DFT results

Task: estimate the GGA-PBEsol result for W3Ta2Mo7 in Immm.
Answer: ΔHf -0.10 eV atom⁻¹

Q: What does DD-r2SCANH give for Au2Tl2I3Br5 in P1 (+3% equibiaxial strain in (001))?
A: The calculated direct band gap is 1.674 eV.

Q: What does r2SCAN+rVV10 give for VMoSe2Te2 in P-6m2?
A: The atomic volume is 23.2 Å³ per atom.

Task: estimate the PET-OMat-S (machine-learned potential) result for the Nb-Ru compound Nb5Ru in P4/mmm (ε_[100] = -0.8%, uniaxial).
Answer: atomic volume 17.5 Å³ per atom

Task: estimate the GGA-PBEsol result for Cu2SiS3 in Imm2.
Answer: arithmetic mean of the Voigt and Reuss shear moduli 37.35 GPa, Hill-averaged Young's modulus 98.93 GPa, isotropic Poisson ratio (VRH) 0.325, vL (polycrystal) 5.940 km s⁻¹ and transverse wave speed cT in a polycrystalline solid 3.028 km s⁻¹

Task: estimate the r²SCAN result for magnesium cadmium tin antimonide (MgCdSn2Sb4) in I-4.
Answer: atomic volume 34.9 Å³ per atom

Task: estimate the r²SCAN result for mercury arsenide (HgAs2) in Fmmm.
Answer: ΔHf 0.31 eV atom⁻¹

Task: estimate the HSEsol result for indium aluminum nitride (InAl2N3) in Imm2 (+1% equibiaxial strain in (010)).
Answer: calculated direct band gap 2.927 eV

Task: estimate the MACE-MPA-0 (machine-learned potential) result for the Cu-Pd-Ni compound CuPdNi2 in P2/m.
Answer: atomic volume 12.4 Å³ per atom

Task: estimate the r²SCAN result for rubidium potassium lanthanum bromide (RbK2LaBr6) in R3 (remark: doubtful).
Answer: harmonic mean of the directional hole effective masses 8.179 m₀

Task: estimate the HSE result for Cu2ZnSnS4 (CZTS) in I-4 (+2.4% equibiaxial strain in (001)).
Answer: atomic volume 20.6 Å³ per atom
Experimentally, unstrained Cu2ZnSnS4 (I-4) has a volume of 20.02 Å³/atom (293 K, diffraction).

Q: What does DFT-LDA give for WAlS3O in P-1 (remark: doubtful: it includes the strain energy of another functional's geometry)?
A: The energy of mixing ΔE_mix (reference states: WAlO4 and WAlS4, both in space group P21/c) is 204.3 meV/atom.

Task: estimate the r2SCAN+D3(BJ) result for Ca2SiGeO6 in Fm-3m.
Answer: conduction-band effective mass 0.32 m₀

Q: What does SevenNet-0 (machine-learned potential) give for Pb3O4 (red lead) in Pbam (remark: without LO-TO splitting)?
A: The top zone-centre optical mode is 514 cm-1.
Experiment gives Pb3O4 (minium, P42/mbc) a highest zone-centre phonon of 548 cm⁻¹ (powder, 295 K, micro-Raman).

Task: estimate the HSE03 result for L10 NiFe (remark: doubtful: it relaxed to a cell whose proportions differ from the given one's by over 8%).
Answer: electronic density of states near the Fermi level (within about 0.2 eV) 0.317 states/eV per atom, spin polarization near the Fermi level -30.12 % and largest atomic spin magnetic moment 3.414 Bohr magnetons
Experiment gives Fe0.5Ni0.5 (alloy, Fm-3m) an ordered moment of 2.54 μB (single crystal, for Fe, 300 K, disordered, neutron scattering).

Task: estimate the GGA-PBEsol result for Ba2Sc2Ag2S4TeSe in Amm2 (remark: doubtful).
Answer: orientationally averaged electronic relative permittivity εr,∞ 8.413 and n_avg (long-wavelength limit, mean over directions) 2.901

Q: What does optPBE-vdW give for 3R-tantalum disulfide in R3m (ε_[0001] = -3%, uniaxial)?
A: The calculated energy band gap is 0.00 eV.

Q: What does r2SCAN-L give for hafnium aluminum carbide (Hf2AlC) in R3m (remark: doubtful: it includes the strain energy of another functional's geometry)?
A: The ΔHf is -0.74 eV atom⁻¹.

Task: estimate the GGA-PBEsol result for Ga4Al3PAs6 in R3m (+3% axial strain along [0001] at fixed cross-section).
Answer: softest optical mode frequency at q = 0 (negative if unstable) 36.06 cm-1

Task: estimate the r²SCAN result for Y3N in R-3c.
Answer: density ρ 4.912 g/cm3, average distance from each atom to its closest neighbor 2.448 Å, lattice constant a 6.211 Å, c lattice constant 17.05 Å and mean bond length between the N site and its 6 nearest neighbours 2.448 Å

Q: What does GGA-PBEsol give for the Sc-Ni-Pd-Zn compound Sc6Ni2PdZn3 in Cmmm?
A: The atomic volume is 17.0 Å³ per atom.

Q: What does HSE06+D3 give for PH2F3 in Cmcm (external pressure of 2 GPa)?
A: The softest optical mode frequency at q = 0 (negative if unstable) is -36.33 cm-1.

Task: estimate the GGA-PBEsol result for TeSe3O12 in P2 (+1.5% shear strain between [001] and [010]) (remark: without LO-TO splitting).
Answer: top zone-centre optical mode 733 cm-1

Q: What does r²SCAN give for gallium bismuth oxide (GaBiO4) in Cmmm?
A: The atomic volume is 11.8 Å³ per atom.

Q: What does PBEsol+D3(BJ) give for beryllium gold gallium selenide (Be2AuGaSe4) in I-42m?
A: The elastic tensor component C13 is 66.27 GPa, the elastic tensor component C33 is 112.8 GPa, the elastic tensor component C44 is 37.89 GPa, the isotropic Poisson ratio (VRH) is 0.329, the vL (polycrystal) is 4.368 km s⁻¹ and the transverse wave speed cT in a polycrystalline solid is 2.206 km s⁻¹.

Task: estimate the PET-OMat-S+D3(BJ) (machine-learned potential) result for PbCdBr2I2 in C2/m (+1.12% shear, axes [010] and [001]).
Answer: energy difference ΔE with respect to the unstrained lattice 0.142 meV/atom and shear stress 0.115 GPa

Task: estimate the rVV10 result for TiSnS2Se2 in P-3m1.
Answer: arithmetic mean of the Voigt and Reuss shear moduli 17.66 GPa, Hill-averaged Young's modulus 45.58 GPa, elastic tensor component C11 106.9 GPa, elastic tensor component C12 29.22 GPa, elastic tensor component C13 15.19 GPa and elastic tensor component C33 38.38 GPa

Task: estimate the HSE result for Hf2TiSiC4 in P3m1 (external pressure of 8 GPa).
Answer: lattice constant a 3.357 Å, c lattice constant 10.82 Å, density ρ 7.565 g/cm3, average distance from each atom to its closest neighbor 1.992 Å, shortest C–neighbor distance in the first coordination shell 1.881 Å and largest C–ligand distance in the first coordination shell 2.185 Å

Task: estimate the vdW-DF-cx result for Mg3NSb in Pm-3m (+1.6% biaxial strain in the (001) plane).
Answer: atomic volume 17.3 Å³ per atom

Task: estimate the PET-MAD-S 1.6 (machine-learned potential) result for BaHgAsH in P4/nmm (-1% equibiaxial strain in (001)).
Answer: energy difference ΔE with respect to the unstrained lattice 0.559 meV/atom and direction-averaged in-plane stress σip (positive for tension) -0.398 GPa

Q: What does AM05 give for the Y-Sc-Cu compound YSc3Cu4 in P4/mmm (remark: doubtful: it includes the strain energy of another functional's geometry)?
A: The ΔHf is -0.23 eV atom⁻¹.

Q: What does PET-OMat-S+D3(BJ) (machine-learned potential) give for magnesium zinc iodide (Mg2ZnI6) in C2/m?
A: The ΔHf is -1.17 eV atom⁻¹.